First-principles data

According to PBEsol, Pb4SnSe2Te3 (R3m) has a volume of 30.9 Å³/atom.
At the r2SCAN level, AlGeTe3 (P-31m) (remark: doubtful: it includes the strain energy of another functional's geometry) shows a formation energy of -0.30 eV/atom.
According to PBEsol+DMFT, As2BiNi2Sb (P21) has a largest lasting moment of a d shell in the paramagnet of 0.029 μB, a largest instantaneous moment of a d shell of 1.011 μB and a mass enhancement of the quasiparticles of 1.098.
At the HSE06 level, VNi (P4/mmm) (+1% uniaxial strain along [001]) shows a calculated band gap of 0.00 eV.
At the PBEsol level, Al2As2GaP (Imm2) (biaxially strained by -2% in the (100) plane) shows a volume of 21.4 Å³/atom.
According to MACE-MPA-0 (machine-learned potential), CoLi5O2Se (P4/mmm) has an elastic constant C44 of 27.21 GPa, a Poisson's ratio (Hill average) of 0.256, a longitudinal speed of sound in a polycrystal of 5.778 km/s, a transverse speed of sound in a polycrystal of 3.310 km/s and an elastic Debye temperature of 456.8 K.
According to HSE06, MgZnHg2SeTe3 (Amm2) has a formation energy of -0.59 eV/atom.
At the LDA level, BaGa4O8Pb (Pm) shows a calculated band gap of 3.21 eV.
At the HSE06 level, Y6As2P3Te (C2/m) shows a calculated band gap of 0.00 eV.
At the r2SCAN level, Cs2NaScCl6 double perovskite (Fm-3m) (-2% biaxial strain in the (001) plane) (remark: doubtful) shows a hole mass (harmonic mean over directions) of 1.625 m_e.
At the SCAN level, CuInPd2 (P4/mmm) shows a calculated band gap of 0.00 eV.
According to PBEsol, B2 MgY has a volume of 26.5 Å³/atom. When MgY (Pm-3m) is measured, the volume is 27.20 Å³/atom (diffraction).
According to PBEsol, Ba3HfMn2O9 (P-3m1) (strained +1.5% in shear between [0001] and [11-20]) has a calculated band gap of 1.35 eV.
At the HSE06 level, Te4Ti3 (P63/m) shows a formation energy of -0.85 eV/atom.
At the PBEsol+DMFT level, CoGeMo2 (F-43m) shows a largest lasting moment of a d shell in the paramagnet of 0.519 μB, a largest instantaneous moment of a d shell of 1.705 μB and a mass enhancement of the quasiparticles of 1.595.
According to r2SCAN, Rb2YBiS4 (P2/m) has a hole mass (harmonic mean over directions) of 0.593 m_e, a shear modulus (Hill average) of 26.60 GPa, a Young's modulus (Hill average) of 66.50 GPa, a Poisson's ratio (Hill average) of 0.250 and a longitudinal speed of sound in a polycrystal of 4.258 km/s.
At the r2SCAN level, MoO12W3 (Pmmm) (biaxially strained by +0.8% in the (010) plane) shows a lattice constant a of 3.835 Å, a lattice constant b of 5.347 Å, a lattice constant c of 10.85 Å, a density of 6.268 g/cm³, a mean distance to the nearest neighbour of 1.906 Å and a shortest distance from W to its first shell of neighbours of 1.905 Å.
According to PBEsol, Sn6SiGe3 (Imm2) (at 2 GPa) has a density of states within about 0.2 eV of the Fermi level of 0.102 states/eV per atom.
At the PBEsol level, K7Au5Sb4O16 (P2) shows a hole mass (harmonic mean over directions) of 2.253 m_e.
According to AM05, BeTe4Zn3 (P-4m2) (remark: doubtful: it includes the strain energy of another functional's geometry) has a formation energy of -0.37 eV/atom.
At the HSE06 level, BaCrO4 (I41/a) (-1.5% uniaxial strain along [100]) shows a calculated band gap of 3.88 eV. Experiment gives unstrained BaCrO4 (Pnma) a band gap of 2.63 eV (powder, UV-visible diffuse reflectance).
At the HSE06 level, CaMgP4Sn2 (I-4) shows a density of 3.293 g/cm³, a mean distance to the nearest neighbour of 2.553 Å, a lattice constant a of 6.190 Å, a lattice constant c of 11.21 Å and a mean distance from the Sn site to its 4 nearest neighbours of 2.514 Å.
At the rev-vdW-DF2 level, Cl2Sr2Te (P-3m1) (in the Ca2TeCl2 lattice) shows a shear modulus (Hill average) of 19.93 GPa, a Young's modulus (Hill average) of 54.04 GPa, an elastic constant C11 of 81.32 GPa, an elastic constant C12 of 55.51 GPa and an elastic constant C13 of 52.80 GPa.
According to HSE06, Au5MgZn2 (I4/mmm) (remark: doubtful: it includes the strain energy of another functional's geometry) has a formation energy of -0.32 eV/atom.